Relaxed structures from a DFT study of Ca on B's site in BN (F-43m)

They can include metastable forms and reference structures, such as a clean host or a free molecule. Learned potentials proposed many of the starting structures, and made any amorphous part.

A periodic cell (B63CaN64, charge -1), relaxed in r2SCAN with forces of up to 0.24 eV/Å left:
128
Lattice="-7.2194 0 7.2194 0 7.2194 7.2194 -7.2194 7.2194 0" pbc="T T T"
Ca -7.22 7.22 0.028
N -2.706 2.704 2.703
N -4.515 4.513 2.702
N -6.324 6.322 2.702
N -8.116 8.114 2.702
B -3.611 3.609 3.609
B -5.419 5.417 3.607
B -7.22 7.219 3.604
B -9.021 9.02 3.607
N -4.514 2.705 4.511
N -6.316 4.513 4.511
N -2.707 4.511 4.511
N -8.123 6.315 4.511
N -4.515 6.315 4.51
N -9.926 8.121 4.51
N -6.317 8.122 4.511
N -8.123 9.924 4.51
B -5.418 3.608 5.417
B -7.22 5.413 5.414
B -3.609 5.417 5.416
B -9.025 7.218 5.413
B -5.415 7.219 5.413
B -10.83 9.02 5.417
B -7.22 9.024 5.414
B -9.021 10.829 5.417
N -6.321 2.705 6.319
N -8.122 4.513 6.314
N -4.513 4.513 6.313
N -9.926 6.316 6.314
N -6.317 6.316 6.315
N -2.707 6.319 6.32
N -11.732 8.117 6.319
N -8.122 8.12 6.316
N -4.514 8.121 6.315
N -9.926 9.925 6.312
N -6.317 9.925 6.314
N -8.118 11.732 6.32
B -7.218 3.603 7.218
B -9.026 5.413 7.218
B -5.414 5.412 7.22
B -10.836 7.219 7.219
B -7.22 7.218 7.219
B -3.605 7.218 7.219
B -9.026 9.025 7.219
B -5.415 9.024 7.219
B -10.83 10.828 7.225
B -7.221 10.833 7.219
B -12.593 9.065 7.267
B -9.066 12.591 7.268
N -8.115 2.705 8.114
N -9.926 4.512 8.121
N -6.317 4.512 8.121
N -11.734 6.323 8.115
N -8.123 6.316 8.119
N -4.514 6.314 8.12
N -9.926 8.122 8.12
N -6.318 8.12 8.12
N -2.706 8.115 8.114
N -8.124 9.924 8.121
N -4.514 9.925 8.12
N -11.69 9.967 8.122
N -9.97 11.689 8.122
N -6.324 11.733 8.113
N -13.303 8.355 8.347
N -8.356 13.301 8.349
B -9.021 3.606 9.02
B -10.832 5.417 9.02
B -7.219 5.413 9.024
B -9.026 7.22 9.025
B -5.414 7.217 9.025
B -10.819 9.031 9.033
B -7.22 9.024 9.025
B -3.608 9.02 9.02
B -12.626 10.838 9.032
B -9.034 10.818 9.032
B -5.42 10.831 9.019
B -10.84 12.624 9.033
B -12.592 7.272 9.065
B -14.386 9.065 9.065
B -7.273 12.589 9.066
B -9.067 14.385 9.064
N -8.124 4.512 9.923
N -9.926 6.314 9.923
N -6.317 6.315 9.923
N -8.123 8.121 9.923
N -4.513 8.122 9.922
N -9.928 9.926 9.927
N -6.316 9.925 9.923
N -11.732 11.73 9.927
N -11.69 8.122 9.968
N -13.536 9.967 9.967
N -8.124 11.688 9.968
N -9.969 13.534 9.967
B -9.021 5.417 10.83
B -10.828 7.224 10.83
B -7.219 7.219 10.834
B -12.626 9.031 10.84
B -9.032 9.03 10.82
B -5.418 9.02 10.829
B -14.434 10.829 10.83
B -10.83 10.828 10.83
B -7.225 10.827 10.831
B -12.627 12.626 10.821
B -9.034 12.625 10.84
B -10.831 14.432 10.83
N -8.118 6.321 11.728
N -9.965 8.123 11.691
N -6.321 8.117 11.729
N -11.731 9.926 11.73
N -8.124 9.964 11.692
N -13.536 11.692 11.691
N -9.928 11.729 11.731
N -11.693 13.534 11.692
B -9.062 7.266 12.595
B -10.839 9.03 12.627
B -7.269 9.059 12.595
B -12.628 10.82 12.626
B -9.032 10.837 12.627
B -14.391 12.597 12.594
B -10.821 12.626 12.627
B -12.598 14.389 12.596
N -8.341 8.339 13.309
N -13.32 13.317 13.311
N -9.966 9.963 13.534
N -11.693 11.691 13.533
B -9.061 9.061 14.386
B -10.829 10.828 14.433
B -12.596 12.596 14.385

A periodic cell (B63CaN64, charge +1), relaxed in r2SCAN with forces of up to 0.22 eV/Å left:
128
Lattice="-7.2194 0 7.2194 0 7.2194 7.2194 -7.2194 7.2194 0" pbc="T T T"
Ca -7.222 7.225 0.373
N -2.704 2.703 2.689
N -4.516 4.514 2.689
N -6.335 6.334 2.668
N -8.104 8.103 2.669
B -1.809 1.807 3.594
B -3.61 3.608 3.594
B -0.006 3.627 3.621
B -5.412 5.41 3.593
B -7.22 7.219 3.604
B -3.594 7.212 3.619
N -4.511 2.708 4.495
N -6.316 4.516 4.496
N -2.71 4.509 4.495
N -8.122 6.316 4.503
N -4.519 6.314 4.496
N -9.921 8.123 4.496
N -6.317 8.121 4.503
N -8.124 9.92 4.496
B -3.604 1.807 5.393
B -9.024 3.608 5.415
B -5.412 3.614 5.393
B -1.808 3.604 5.393
B -10.83 5.414 5.416
B -7.217 5.414 5.409
B -3.617 5.41 5.392
B -9.024 7.221 5.409
B -5.416 7.215 5.409
B -7.223 9.023 5.409
B -3.61 9.023 5.415
B -5.416 10.829 5.416
N -6.306 2.718 6.305
N -8.117 4.513 6.311
N -4.514 4.512 6.301
N -9.924 6.32 6.311
N -6.318 6.316 6.309
N -2.722 6.304 6.304
N -11.718 8.133 6.304
N -8.122 8.121 6.309
N -4.516 8.116 6.31
N -9.926 9.925 6.301
N -6.322 9.923 6.311
N -8.134 11.718 6.305
B -5.34 1.876 7.173
B -7.209 3.617 7.209
B -3.61 3.609 7.175
B -1.879 5.341 7.172
B -9.021 5.416 7.215
B -5.417 5.415 7.212
B -10.819 7.229 7.209
B -7.22 7.218 7.215
B -3.62 7.208 7.209
B -9.023 9.022 7.212
B -5.418 9.02 7.215
B -7.23 10.819 7.209
N -8.102 2.706 8.109
N -9.924 4.513 8.114
N -6.312 4.516 8.118
N -11.729 6.335 8.11
N -8.12 6.318 8.116
N -4.518 6.31 8.118
N -9.922 8.127 8.119
N -6.319 8.119 8.116
N -2.711 8.101 8.109
N -8.128 9.921 8.119
N -4.516 9.923 8.114
N -11.675 9.983 8.149
N -9.983 11.674 8.148
N -6.337 11.729 8.109
N -13.2 8.451 8.328
N -8.455 13.206 8.325
B -9.023 3.614 9.016
B -5.405 3.645 9.038
B -10.824 5.415 9.016
B -7.22 5.419 9.022
B -3.646 5.404 9.038
B -9.019 7.219 9.022
B -5.42 7.218 9.022
B -10.793 9.033 9.038
B -7.22 9.018 9.022
B -3.616 9.022 9.016
B -9.035 10.793 9.038
B -5.417 10.823 9.016
B -7.177 1.903 9.065
B -1.905 7.177 9.063
B -12.536 7.258 9.063
B -7.261 12.535 9.062
N -8.122 4.512 9.919
N -9.925 6.316 9.918
N -6.318 6.316 9.923
N -8.123 8.121 9.923
N -4.514 8.12 9.919
N -9.921 9.921 9.942
N -6.318 9.924 9.918
N -11.737 11.736 9.942
N -11.682 8.141 9.97
N -13.517 9.975 9.971
N -8.142 11.682 9.97
N -9.977 13.516 9.97
B -9.021 5.417 10.821
B -5.42 5.42 10.835
B -7.22 7.218 10.827
B -3.627 7.224 10.839
B -9.02 9.018 10.835
B -5.419 9.02 10.821
B -10.829 10.828 10.841
B -7.214 10.811 10.839
B -12.619 9.038 10.856
B -9.04 12.618 10.856
N -8.123 6.316 11.72
N -9.947 8.117 11.712
N -6.318 8.121 11.72
N -11.729 9.929 11.742
N -8.118 9.944 11.713
N -13.54 11.713 11.715
N -9.93 11.727 11.742
N -11.714 13.539 11.714
B -7.198 5.412 12.61
B -9.031 7.238 12.607
B -5.411 7.198 12.61
B -7.243 9.025 12.608
N -8.249 8.241 13.387
N -13.413 13.415 13.392
N -9.947 9.946 13.538
N -11.712 11.711 13.538
B -9.042 9.037 14.387
B -10.83 10.828 14.434
B -12.619 12.619 14.389

A periodic cell (B63CaN64, charge +1, atomic moments summing to 1.7 μB), relaxed in r2SCAN with forces of up to 0.29 eV/Å left:
128
Lattice="-7.2194 0 7.2194 0 7.2194 7.2194 -7.2194 7.2194 0" pbc="T T T"
B -3.611 3.609 0.003
Ca -7.229 7.227 0.13
B -1.807 3.611 1.803
N -2.707 2.705 2.699
N -4.513 4.512 2.699
N -6.326 6.325 2.692
N -8.113 8.111 2.693
B -3.616 0.006 3.613
B -1.81 1.809 3.608
B -7.212 3.603 3.612
B -3.61 3.609 3.606
B -0.007 3.615 3.613
B -9.035 5.404 3.633
B -5.411 5.409 3.607
B -7.22 7.218 3.614
B -3.604 7.21 3.612
B -5.406 9.033 3.633
N -4.512 2.706 4.506
N -6.315 4.512 4.506
N -2.708 4.511 4.505
N -8.123 6.315 4.509
N -4.514 6.313 4.505
N -9.925 8.123 4.506
N -6.317 8.121 4.509
N -8.124 9.924 4.506
B -3.607 1.807 5.407
B -9.027 3.619 5.41
B -5.411 3.611 5.407
B -1.808 3.606 5.407
B -10.82 5.412 5.41
B -7.217 5.414 5.414
B -3.613 5.41 5.407
B -9.024 7.221 5.414
B -5.415 7.216 5.414
B -7.222 9.022 5.414
B -3.621 9.025 5.41
B -5.413 10.818 5.41
N -6.317 2.705 6.317
N -8.121 4.512 6.313
N -4.513 4.511 6.309
N -9.925 6.317 6.313
N -6.316 6.315 6.313
N -2.708 6.315 6.316
N -11.732 8.121 6.316
N -8.123 8.121 6.313
N -4.514 8.12 6.313
N -9.927 9.926 6.308
N -6.319 9.925 6.313
N -8.122 11.731 6.316
B -7.215 3.615 7.215
B -3.61 3.608 7.206
B -9.022 5.416 7.219
B -5.415 5.414 7.216
B -10.823 7.223 7.215
B -7.22 7.218 7.217
B -3.617 7.214 7.215
B -9.024 9.023 7.216
B -5.418 9.021 7.219
B -12.572 9.083 7.226
B -7.224 10.822 7.216
B -9.085 12.572 7.226
N -8.111 2.702 8.111
N -9.926 4.511 8.118
N -6.315 4.513 8.119
N -11.735 6.326 8.112
N -8.121 6.317 8.118
N -4.514 6.313 8.12
N -9.925 8.123 8.12
N -6.318 8.12 8.118
N -2.705 8.11 8.112
N -8.125 9.924 8.12
N -4.513 9.925 8.118
N -11.689 9.969 8.132
N -9.97 11.688 8.132
N -6.328 11.735 8.112
N -13.257 8.397 8.368
N -8.401 13.258 8.368
B -5.406 3.632 9.033
B -10.827 5.412 9.022
B -7.221 5.415 9.022
B -3.634 5.404 9.033
B -9.023 7.217 9.022
B -5.417 7.219 9.022
B -10.806 9.032 9.032
B -7.219 9.021 9.022
B -3.613 9.025 9.022
B -9.034 10.804 9.032
B -5.414 10.826 9.022
B -12.567 7.244 9.075
B -14.412 9.09 9.077
B -7.246 12.566 9.076
B -9.092 14.412 9.076
N -8.124 4.51 9.92
N -9.928 6.313 9.921
N -6.317 6.315 9.922
N -8.123 8.121 9.922
N -4.512 8.123 9.92
N -9.926 9.925 9.931
N -6.315 9.926 9.921
N -11.733 11.731 9.931
N -11.69 8.133 9.966
N -13.525 9.967 9.965
N -8.135 11.689 9.965
N -9.968 13.523 9.965
B -9.026 5.412 10.822
B -5.413 5.412 10.819
B -7.219 7.218 10.822
B -9.027 9.026 10.818
B -5.413 9.024 10.822
B -10.829 10.828 10.834
N -8.121 6.317 11.723
N -9.959 8.124 11.697
N -6.318 8.12 11.723
N -11.73 9.928 11.735
N -8.125 9.957 11.698
N -13.534 11.699 11.698
N -9.929 11.729 11.735
N -11.7 13.532 11.698
B -9.058 7.237 12.588
B -7.24 9.055 12.588
B -14.417 12.601 12.589
B -12.602 14.417 12.589
N -8.318 8.314 13.318
N -13.345 13.346 13.323
N -9.958 9.956 13.53
N -11.702 11.7 13.53
B -9.063 9.06 14.403
B -12.598 12.598 14.401

A periodic cell (B63CaN64, charge +3), relaxed in r2SCAN with forces of up to 0.19 eV/Å left:
128
Lattice="-7.2194 0 7.2194 0 7.2194 7.2194 -7.2194 7.2194 0" pbc="T T T"
B -3.609 3.605 0.012
B -3.616 1.812 1.806
B -5.411 3.608 1.805
B -1.812 3.612 1.803
B -3.609 5.409 1.804
N -2.709 2.709 2.704
N -4.515 4.513 2.703
N -6.327 6.32 2.703
N -8.123 8.115 2.706
B -3.616 0.025 3.606
B -1.814 1.813 3.61
B -7.203 3.602 3.609
B -3.611 3.611 3.605
B -0.025 3.605 3.603
B -5.41 5.407 3.609
B -1.812 5.409 3.599
B -7.224 7.217 3.614
B -3.613 7.195 3.605
B -5.415 9.023 3.62
N -4.513 2.709 4.506
N -6.316 4.512 4.507
N -2.708 4.514 4.511
N -8.128 6.313 4.51
N -4.514 6.313 4.511
N -9.928 8.126 4.508
N -6.321 8.12 4.512
N -8.128 9.928 4.513
B -3.607 1.813 5.402
B -5.412 3.612 5.402
B -1.814 3.609 5.406
B -7.221 5.412 5.41
B -3.615 5.407 5.405
B -9.027 7.22 5.411
B -5.42 7.214 5.413
B -7.226 9.022 5.413
B -3.627 9.021 5.408
B -5.415 10.808 5.406
N -6.32 2.708 6.313
N -8.126 4.511 6.313
N -4.515 4.512 6.311
N -9.928 6.315 6.312
N -6.322 6.314 6.314
N -2.704 6.319 6.326
N -11.729 8.122 6.312
N -8.125 8.12 6.314
N -4.516 8.119 6.316
N -9.928 9.928 6.312
N -6.32 9.924 6.316
N -8.119 11.742 6.328
B -5.383 1.838 7.209
B -7.221 3.614 7.211
B -3.62 3.602 7.188
B -9.025 5.414 7.215
B -5.421 5.414 7.213
B -10.822 7.221 7.211
B -7.222 7.218 7.214
B -3.622 7.217 7.218
B -9.025 9.02 7.212
B -5.419 9.021 7.218
B -7.224 10.82 7.217
B -9.09 12.577 7.235
Ca -7.264 14.34 7.241
N -8.119 2.706 8.115
N -9.93 4.511 8.121
N -6.32 4.511 8.118
N -11.734 6.323 8.113
N -8.125 6.315 8.118
N -4.517 6.314 8.12
N -9.928 8.121 8.119
N -6.32 8.12 8.119
N -2.707 8.114 8.119
N -8.126 9.924 8.12
N -4.515 9.927 8.121
N -11.704 9.954 8.136
N -9.976 11.683 8.144
N -6.331 11.739 8.115
N -13.315 8.344 8.332
N -8.405 13.274 8.411
B -5.42 3.619 9.019
B -7.225 5.415 9.016
B -3.643 5.403 9.026
B -9.024 7.215 9.016
B -5.42 7.221 9.017
B -10.819 9.02 9.02
B -7.22 9.02 9.017
B -9.037 10.799 9.026
B -7.214 1.843 9.052
B -12.596 7.227 9.054
B -1.868 7.213 9.081
B -7.239 12.577 9.083
N -8.127 4.512 9.923
N -9.929 6.314 9.923
N -6.318 6.315 9.922
N -8.125 8.121 9.922
N -4.515 8.126 9.921
N -9.933 9.919 9.928
N -6.318 9.928 9.92
N -11.739 11.723 9.926
N -11.698 8.133 9.961
N -13.526 9.959 9.96
N -8.146 11.683 9.968
N -9.98 13.512 9.971
B -5.415 5.408 10.804
B -7.22 7.22 10.813
B -9.03 9.021 10.809
B -5.412 9.032 10.816
B -10.836 10.821 10.823
B -9.038 12.621 10.848
N -8.118 6.321 11.728
N -9.96 8.13 11.7
N -6.319 8.122 11.72
N -11.734 9.922 11.732
N -8.134 9.96 11.691
N -13.527 11.692 11.694
N -9.933 11.724 11.734
N -11.694 13.521 11.686
B -7.205 5.372 12.574
B -9.063 7.231 12.586
B -5.365 7.22 12.572
B -7.231 9.064 12.583
B -9.03 10.837 12.625
B -10.815 12.628 12.623
N -8.327 8.344 13.309
N -13.283 13.316 13.276
N -9.961 9.954 13.527
N -11.699 11.693 13.524
B -9.062 9.061 14.42
B -12.583 12.592 14.417

A periodic cell (B63CaN64, atomic moments summing to 0.8 μB), relaxed in r2SCAN with forces of up to 0.49 eV/Å left:
128
Lattice="-7.2194 0 7.2194 0 7.2194 7.2194 -7.2194 7.2194 0" pbc="T T T"
Ca -7.22 7.22 0.254
N -2.705 2.704 2.695
N -4.516 4.514 2.695
N -6.331 6.33 2.681
N -8.108 8.107 2.681
B -1.806 1.805 3.599
B -3.611 3.609 3.602
B -5.415 5.413 3.599
B -7.22 7.218 3.606
B -5.403 9.035 3.631
N -4.512 2.707 4.501
N -6.317 4.515 4.501
N -2.708 4.51 4.501
N -8.123 6.316 4.507
N -4.517 6.316 4.501
N -9.923 8.121 4.501
N -6.317 8.121 4.506
N -8.122 9.922 4.501
B -3.607 1.804 5.404
B -9.027 3.614 5.412
B -5.414 3.612 5.404
B -1.806 3.606 5.404
B -10.824 5.411 5.412
B -7.218 5.414 5.411
B -3.614 5.413 5.403
B -9.024 7.221 5.411
B -5.415 7.217 5.411
B -7.222 9.023 5.411
B -3.616 9.025 5.412
B -5.413 10.823 5.412
N -6.312 2.713 6.313
N -8.119 4.513 6.312
N -4.514 4.512 6.305
N -9.925 6.319 6.312
N -6.318 6.317 6.31
N -2.715 6.309 6.313
N -11.725 8.127 6.313
N -8.121 8.12 6.311
N -4.515 8.118 6.312
N -9.926 9.925 6.305
N -6.321 9.924 6.312
N -8.128 11.724 6.313
B -7.212 3.613 7.213
B -3.61 3.609 7.205
B -9.024 5.414 7.216
B -5.415 5.414 7.214
B -10.826 7.226 7.213
B -7.22 7.218 7.217
B -3.614 7.211 7.213
B -9.025 9.023 7.213
B -5.416 9.023 7.216
B -12.567 9.09 7.221
B -7.227 10.824 7.214
B -9.092 12.566 7.221
N -8.106 2.705 8.111
N -9.926 4.511 8.115
N -6.313 4.515 8.119
N -11.733 6.331 8.111
N -8.122 6.317 8.116
N -4.516 6.311 8.119
N -9.923 8.125 8.119
N -6.318 8.12 8.116
N -2.707 8.105 8.111
N -8.127 9.922 8.118
N -4.513 9.925 8.115
N -11.681 9.977 8.128
N -9.978 11.679 8.128
N -6.333 11.732 8.111
N -13.242 8.415 8.347
N -8.417 13.241 8.347
B -9.022 3.61 9.017
B -5.403 3.633 9.033
B -10.828 5.416 9.017
B -7.22 5.416 9.022
B -3.635 5.401 9.033
B -9.023 7.219 9.023
B -5.417 7.218 9.022
B -10.805 9.035 9.033
B -7.22 9.021 9.022
B -3.612 9.022 9.017
B -9.037 10.803 9.033
B -5.417 10.827 9.017
B -12.555 7.265 9.069
B -14.393 9.103 9.07
B -7.266 12.553 9.07
B -9.104 14.392 9.07
N -8.123 4.511 9.919
N -9.927 6.315 9.919
N -6.317 6.315 9.921
N -8.123 8.121 9.921
N -4.513 8.122 9.919
N -9.925 9.924 9.933
N -6.316 9.926 9.919
N -11.734 11.732 9.933
N -11.684 8.132 9.97
N -13.526 9.973 9.97
N -8.134 11.683 9.97
N -9.975 13.524 9.97
B -7.218 3.623 10.837
B -9.021 5.417 10.824
B -5.415 5.413 10.826
B -10.816 7.22 10.837
B -7.22 7.218 10.828
B -3.624 7.217 10.837
B -9.025 9.024 10.826
B -5.418 9.02 10.824
B -10.829 10.828 10.835
B -7.222 10.815 10.837
B -9.037 12.621 10.851
N -8.121 6.317 11.72
N -9.952 8.122 11.705
N -6.318 8.12 11.721
N -11.729 9.928 11.734
N -8.123 9.951 11.706
N -13.536 11.705 11.706
N -9.929 11.728 11.734
N -11.706 13.534 11.705
B -9.042 7.248 12.602
B -7.25 9.039 12.602
B -14.409 12.617 12.602
B -12.617 14.408 12.602
N -8.284 8.28 13.351
N -13.375 13.375 13.351
N -9.953 9.951 13.532
N -11.706 11.705 13.532
B -9.049 9.047 14.385
B -10.829 10.828 14.429
B -12.609 12.609 14.385

A periodic cell (B63CaN64, charge +2, atomic moments summing to 0.8 μB), relaxed in r2SCAN with forces of up to 0.15 eV/Å left:
128
Lattice="-7.2194 0 7.2194 0 7.2194 7.2194 -7.2194 7.2194 0" pbc="T T T"
B -3.61 3.609 0.011
Ca -7.221 7.22 0.263
N -2.705 2.704 2.692
N -4.515 4.513 2.692
N -6.334 6.333 2.671
N -8.105 8.103 2.671
B -3.621 0.012 3.617
B -1.81 1.808 3.596
B -7.207 3.598 3.617
B -3.61 3.609 3.597
B -0.012 3.619 3.617
B -9.037 5.402 3.635
B -5.411 5.409 3.596
B -7.22 7.218 3.605
B -3.599 7.205 3.617
B -5.403 9.035 3.635
N -4.511 2.708 4.497
N -6.315 4.517 4.499
N -2.71 4.509 4.498
N -8.122 6.316 4.503
N -4.518 6.314 4.499
N -9.921 8.123 4.499
N -6.318 8.121 4.503
N -8.125 9.92 4.499
B -3.602 1.81 5.394
B -9.024 3.617 5.416
B -5.409 3.617 5.394
B -1.812 3.601 5.394
B -10.822 5.415 5.416
B -7.217 5.416 5.411
B -3.619 5.407 5.394
B -9.022 7.221 5.411
B -5.418 7.215 5.41
B -7.223 9.02 5.411
B -3.618 9.022 5.416
B -5.416 10.82 5.417
N -6.307 2.717 6.309
N -8.118 4.514 6.313
N -4.513 4.511 6.303
N -9.924 6.32 6.313
N -6.318 6.316 6.31
N -2.72 6.306 6.308
N -11.72 8.131 6.309
N -8.122 8.121 6.31
N -4.516 8.117 6.312
N -9.926 9.925 6.304
N -6.321 9.922 6.313
N -8.133 11.719 6.309
B -5.343 1.875 7.186
B -7.211 3.622 7.212
B -3.61 3.609 7.176
B -1.878 5.343 7.186
B -9.02 5.418 7.218
B -5.418 5.416 7.212
B -10.816 7.227 7.212
B -7.22 7.218 7.215
B -3.624 7.21 7.212
B -9.022 9.021 7.213
B -5.419 9.018 7.218
B -7.229 10.815 7.212
N -8.105 2.706 8.111
N -9.925 4.513 8.118
N -6.312 4.515 8.12
N -11.731 6.333 8.111
N -8.12 6.318 8.118
N -4.517 6.311 8.12
N -9.922 8.126 8.12
N -6.32 8.119 8.118
N -2.709 8.104 8.111
N -8.127 9.921 8.12
N -4.515 9.923 8.118
N -11.677 9.981 8.15
N -9.982 11.675 8.15
N -6.335 11.73 8.111
N -13.218 8.436 8.333
N -8.44 13.22 8.333
B -9.025 3.615 9.022
B -5.407 3.642 9.035
B -10.823 5.413 9.022
B -7.221 5.418 9.022
B -3.644 5.406 9.035
B -9.02 7.218 9.022
B -5.42 7.219 9.022
B -10.796 9.031 9.036
B -7.219 9.018 9.022
B -3.616 9.024 9.022
B -9.033 10.795 9.035
B -5.414 10.822 9.022
B -7.182 1.889 9.063
B -1.892 7.182 9.064
B -12.548 7.253 9.064
B -7.257 12.547 9.063
N -8.122 4.512 9.921
N -9.926 6.316 9.921
N -6.317 6.316 9.925
N -8.123 8.121 9.925
N -4.514 8.121 9.921
N -9.922 9.921 9.942
N -6.318 9.925 9.921
N -11.736 11.735 9.941
N -11.684 8.141 9.97
N -13.516 9.973 9.97
N -8.143 11.683 9.97
N -9.975 13.515 9.97
B -9.026 5.412 10.82
B -5.418 5.417 10.828
B -7.22 7.218 10.823
B -9.022 9.02 10.828
B -5.414 9.025 10.82
B -10.83 10.828 10.838
N -8.122 6.317 11.725
N -9.951 8.124 11.712
N -6.318 8.12 11.725
N -11.729 9.929 11.742
N -8.125 9.95 11.712
N -13.534 11.707 11.712
N -9.93 11.727 11.742
N -11.709 13.532 11.712
B -7.215 5.391 12.6
B -9.049 7.222 12.6
B -5.391 7.216 12.6
B -7.225 9.046 12.6
N -8.29 8.286 13.353
N -13.37 13.371 13.354
N -9.952 9.95 13.533
N -11.708 11.706 13.533
B -9.053 9.051 14.414
B -12.606 12.606 14.415

A periodic cell (B63CaN64, charge +2, atomic moments summing to 2.4 μB), relaxed in r2SCAN with forces of up to 0.18 eV/Å left:
128
Lattice="-7.2194 0 7.2194 0 7.2194 7.2194 -7.2194 7.2194 0" pbc="T T T"
B -3.61 3.609 0.014
Ca -7.22 7.219 0.034
B -3.615 1.809 1.81
B -5.41 3.604 1.81
B -1.811 3.613 1.81
B -3.606 5.409 1.81
N -2.707 2.705 2.705
N -4.514 4.512 2.704
N -6.324 6.324 2.698
N -8.115 8.113 2.698
B -3.612 0.013 3.611
B -5.41 1.809 3.604
B -1.81 1.808 3.612
B -7.206 3.608 3.611
B -3.611 3.609 3.609
B -0.015 3.61 3.611
B -9.031 5.408 3.63
B -5.411 5.409 3.612
B -1.811 5.408 3.604
B -7.22 7.218 3.618
B -3.609 7.204 3.611
B -5.409 9.029 3.63
N -4.513 2.706 4.51
N -6.316 4.512 4.508
N -2.707 4.511 4.509
N -8.123 6.315 4.51
N -4.514 6.314 4.508
N -9.926 8.122 4.508
N -6.317 8.121 4.51
N -8.124 9.925 4.508
B -3.603 1.81 5.407
B -9.03 3.629 5.409
B -5.409 3.615 5.407
B -1.811 3.602 5.407
B -10.809 5.409 5.409
B -7.218 5.416 5.416
B -3.617 5.407 5.407
B -9.022 7.221 5.416
B -5.418 7.216 5.416
B -7.222 9.02 5.416
B -3.631 9.028 5.409
B -5.409 10.807 5.409
N -6.32 2.705 6.32
N -8.123 4.512 6.314
N -4.513 4.512 6.312
N -9.927 6.316 6.314
N -6.318 6.317 6.314
N -2.707 6.318 6.32
N -11.733 8.118 6.32
N -8.121 8.12 6.314
N -4.513 8.122 6.314
N -9.926 9.925 6.312
N -6.317 9.925 6.314
N -8.119 11.732 6.32
B -7.218 3.62 7.219
B -3.61 3.609 7.205
B -9.023 5.415 7.221
B -5.418 5.417 7.216
B -10.819 7.22 7.219
B -7.22 7.218 7.22
B -3.621 7.217 7.219
B -9.022 9.02 7.216
B -5.417 9.022 7.221
B -12.577 9.081 7.232
B -7.221 10.817 7.219
B -9.082 12.576 7.232
N -8.114 2.703 8.114
N -9.928 4.51 8.122
N -6.316 4.512 8.121
N -11.735 6.324 8.115
N -8.123 6.315 8.119
N -4.514 6.315 8.121
N -9.926 8.122 8.121
N -6.317 8.122 8.119
N -2.705 8.113 8.115
N -8.124 9.925 8.121
N -4.512 9.927 8.122
N -11.693 9.965 8.132
N -9.966 11.692 8.132
N -6.325 11.735 8.115
N -13.287 8.371 8.358
N -8.373 13.286 8.358
B -5.408 3.63 9.03
B -7.222 5.416 9.021
B -3.631 5.406 9.03
B -9.022 7.216 9.021
B -5.418 7.221 9.021
B -10.809 9.03 9.029
B -7.218 9.021 9.021
B -9.032 10.807 9.029
B -12.578 7.236 9.077
B -14.422 9.078 9.077
B -7.237 12.578 9.077
B -9.081 14.42 9.077
N -8.125 4.511 9.924
N -9.927 6.314 9.924
N -6.316 6.315 9.924
N -8.123 8.122 9.925
N -4.513 8.123 9.924
N -9.927 9.925 9.927
N -6.315 9.926 9.924
N -11.732 11.731 9.927
N -11.694 8.134 9.963
N -13.524 9.963 9.962
N -8.136 11.693 9.962
N -9.965 13.523 9.962
B -5.41 5.409 10.81
B -7.22 7.218 10.817
B -9.03 9.028 10.81
B -10.829 10.828 10.829
N -8.117 6.321 11.732
N -9.96 8.133 11.698
N -6.322 8.116 11.732
N -11.731 9.926 11.729
N -8.135 9.959 11.698
N -13.524 11.697 11.698
N -9.928 11.73 11.73
N -11.698 13.523 11.698
B -9.078 7.223 12.582
B -7.225 9.075 12.582
B -14.435 12.581 12.581
B -12.582 14.433 12.581
N -8.359 8.356 13.291
N -13.301 13.3 13.291
N -9.959 9.957 13.523
N -11.7 11.699 13.522
B -9.076 9.074 14.433
B -12.582 12.582 14.433
